crystal  system  experiment  method  V/N [Å³/atom]
anti-CdCl2-type Cs2O  -1% isotropic strain within the (0001) plane  unstrained Cs2O (R-3m): volume = 33.10 Å³/atom (diffraction)  AM05  35.2